Computed values

compound; space group; case; observed; functional; result
Li2W2O7; #2; (001)-plane biaxial strain: +1%; unstrained Li2W2O7 (P-1): band gap 4.03 eV (powder, UV-Vis diffuse reflectance); DFT-PBEsol; calculated minimum vertical band gap 3.611 eV
rock-salt NaBr; Fm-3m; -; density 3.203 g/cm³ (cubic, 298 K), a = 5.973 Å (299 K, X-ray diffraction); DFT-PBEsol; "crystallographic density D_x 3.282 g/cm3; nearest-neighbor distance averaged over all atoms 2.964 Å; lattice parameter along the a axis 5.927 Å; average distance from the Br site to its 6 nearest neighbors 2.964 Å"
BeHfP2; R3m; at 1 GPa; -; PET-MAD-S 1.6 (machine-learned potential); volume per atom 19.9 A^3/atom
LaScO3; #140; at a pressure of 2.5 GPa; -; DFT-PBEsol; ΔV/V_0 -1.446 %